HSE12s gives CuIn3Sb2S2 in #115 an atomic volume of 28 Å^3/atom.

HSE12s predicts that VS2 in #136 has an atomic volume of 17 Å^3/atom.

SCAN+rVV10 gives KRbGa2Te4 in #97 an atomic volume of 33 Å^3/atom.

HSE06 hybrid DFT predicts that MoCu6Al in #123 has an atomic volume of 13 Å^3/atom.

r2SCAN meta-GGA gives AgCuAl2 in I-4m2 an atomic volume of 15 Å^3/atom.

r2SCAN meta-GGA predicts that Mg4AuCu in #97 has an atomic volume of 19 Å^3/atom.

MACE-MPA-0 (machine-learned potential) gives ScZrCuZn in P4mm an atomic volume of 18 Å^3/atom.

DFT (PBEsol) gives L12 Pt3Al (-1.5% axial strain in the [111] direction) an atomic volume of 14 Å^3/atom.

DFT-LDA predicts that Nb2TaMo in #47 has an atomic volume of 16 Å^3/atom.

MS-PBEl gives Ta3Au in #123 an atomic volume of 17 Å^3/atom. In the lab, Ta3Au (Pm-3n) shows a volume of 17.78 Å³/atom (diffraction).

r2SCAN meta-GGA predicts that Al5NAs3Sb in #8 has an atomic volume of 21 Å^3/atom.

MS-B86bl gives B3P2Sb in #44 (under 2 GPa) an atomic volume of 13 Å^3/atom.

r2SCAN meta-GGA predicts that Ga2B4As3Sb3 in #156 has an atomic volume of 19 Å^3/atom.

HSE06 hybrid DFT gives Rb2CsKAg4S4 in #12 an atomic volume of 28 Å^3/atom.

WC gives La3Cd2 in #139 an atomic volume of 30 Å^3/atom.

HISS+SOC predicts that Cd4Zn2Se5Te in P3m1 (at 1 GPa) has an atomic volume of 27 Å^3/atom.